DFT results

When lead metastannate [C2/m] (+0.75% (001) biaxial strain) is calculated with r2SCAN+rVV10, the cell length a is 14.34 angstrom, the unit cell dimension b is 3.274 angstrom, the lattice constant c is 7.517 angstrom, the crystal density is 8.089 g/cm³, the average nearest-neighbor distance is 2.097 angstrom and the shortest center-to-vertex distance in the Sn coordination polyhedron is 2.036 angstrom. When unstrained PbSnO3 (phase not stated) is measured, the density is 8.1 g/cm³.
When Sr2OTe [P4/nmm] (2 GPa) is calculated with HSE06, the cell length a is 4.728 angstrom, the lattice constant c is 9.381 angstrom, the crystal density is 5.049 g/cm³, the average nearest-neighbor distance is 2.631 angstrom, the shortest center-to-vertex distance in the Sr coordination polyhedron is 2.342 angstrom and the longest Sr–neighbour distance in the first coordination sphere is 2.490 angstrom.
We ran r²SCAN on Pd3Te8 [R-3] (8 GPa) and found that its cell length a is 9.168 angstrom, its lattice constant c is 10.55 angstrom, its crystal density is 8.690 g/cm³, its average nearest-neighbor distance is 2.644 angstrom, its shortest center-to-vertex distance in the Te coordination polyhedron is 2.638 angstrom and its longest Te–neighbour distance in the first coordination sphere is 3.078 angstrom.
We ran HSE06+D3 on C18H4Cl4N4S4 [P-1] (1 GPa) and found that its cell length a is 5.996 angstrom, its unit cell dimension b is 7.645 angstrom, its lattice constant c is 10.23 angstrom, its crystal density is 2.020 g/cm³, its average nearest-neighbor distance is 1.364 angstrom and its shortest center-to-vertex distance in the Cl coordination polyhedron is 1.703 angstrom. Measurements on C18H4Cl4N4S4 (P-1) find a = 6.1, b = 7.63, c = 10.25 Å (single crystal, single-crystal X-ray diffraction, on the paper's own axes).
We ran PBEsol on BaFeIrO6 [P312] (1.5 GPa) and found that its cell length a is 5.095 angstrom, its lattice constant c is 5.484 angstrom, its crystal density is 6.484 g/cm³, its average nearest-neighbor distance is 1.937 angstrom and its mean Ir-site bond distance (CN = 6) is 1.925 angstrom.
We ran r²SCAN on ordered Mg0.5Zn0.5MoN2 [P-3m1] and found that its cell length a is 2.902 angstrom, its lattice constant c is 10.83 angstrom, its crystal density is 7.094 g/cm³, its average nearest-neighbor distance is 2.137 angstrom, its shortest center-to-vertex distance in the Mo coordination polyhedron is 2.117 angstrom and its longest Mo–neighbour distance in the first coordination sphere is 2.127 angstrom.
When Zr2N2Te [P-3m1] (-0.75% [11-20] uniaxial strain) is calculated with r²SCAN, the cell length a is 3.700 angstrom, the lattice constant c is 7.101 angstrom, the crystal density is 6.703 g/cm³, the average nearest-neighbor distance is 2.353 angstrom, the shortest center-to-vertex distance in the Zr coordination polyhedron is 2.164 angstrom and the longest Zr–neighbour distance in the first coordination sphere is 2.173 angstrom.
We ran PBEsol on FePd2Se2 [Ibam] (-2.4% [010] uniaxial strain) and found that its cell length a is 5.916 angstrom, its unit cell dimension b is 10.18 angstrom, its lattice constant c is 5.036 angstrom, its crystal density is 9.343 g/cm³, its average nearest-neighbor distance is 2.364 angstrom and its shortest center-to-vertex distance in the Fe coordination polyhedron is 2.283 angstrom. In experiments on FePd2Se2 (Ibam), a = 5.96, b = 10.576, c = 5.078 Å (single crystal, 295 K, single-crystal X-ray diffraction, on the paper's own axes).
We ran HSE06 on Mg3Hg4Se7 [R3m] (ordered R3m structure with 14% unlike-atom pairs) and found that its cell length a is 4.308 angstrom, its lattice constant c is 73.58 angstrom, its crystal density is 6.016 g/cm³ and its average nearest-neighbor distance is 2.622 angstrom.
We ran HSE06 on HgAl2Po4 [I-4] and found that its cell length a is 6.382 angstrom, its lattice constant c is 12.23 angstrom, its crystal density is 7.268 g/cm³, its average nearest-neighbor distance is 2.763 angstrom, its shortest center-to-vertex distance in the Hg coordination polyhedron is 2.935 angstrom and its longest Hg–neighbour distance in the first coordination sphere is 2.935 angstrom.
When NbVMo4 [P21/m] is calculated with r²SCAN, the cell length a is 2.733 angstrom, the unit cell dimension b is 4.437 angstrom, the lattice constant c is 15.40 angstrom, the crystal density is 9.385 g/cm³, the average nearest-neighbor distance is 2.670 angstrom and the lattice parameter β (conventional cell) is 90.14 degrees.
We ran r²SCAN on RuNiGeSi [P21] and found that its cell length a is 4.635 angstrom, its unit cell dimension b is 4.747 angstrom, its lattice constant c is 4.635 angstrom, its crystal density is 8.483 g/cm³, its average nearest-neighbor distance is 2.375 angstrom and its lattice parameter β (conventional cell) is 90.50 degrees.
When HfZr2Pd4As4 [Pm] (+1.5% [001] uniaxial strain) is calculated with r²SCAN, the cell length a is 6.607 angstrom, the unit cell dimension b is 3.890 angstrom, the lattice constant c is 7.808 angstrom, the crystal density is 8.989 g/cm³, the average nearest-neighbor distance is 2.577 angstrom and the shortest center-to-vertex distance in the Hf coordination polyhedron is 2.744 angstrom.
When In4GaAlN3As3 [Cm] is calculated with r²SCAN, the cell length a is 6.534 angstrom, the unit cell dimension b is 11.30 angstrom, the lattice constant c is 6.357 angstrom, the crystal density is 5.824 g/cm³, the average nearest-neighbor distance is 2.167 angstrom and the lattice parameter β (conventional cell) is 90.27 degrees.
We ran HSE06 on Ca2CdSbBi [Cmc21] and found that its cell length a is 4.694 angstrom, its unit cell dimension b is 17.80 angstrom, its lattice constant c is 7.333 angstrom, its crystal density is 5.675 g/cm³ and its average nearest-neighbor distance is 3.036 angstrom.
When Sc3SnN2 [P63/mmc] (6 GPa) is calculated with r²SCAN, the cell length a is 3.222 angstrom, the lattice constant c is 19.34 angstrom, the crystal density is 5.378 g/cm³, the average nearest-neighbor distance is 2.334 angstrom and the mean Sn-site bond distance (CN = 12) is 3.125 angstrom.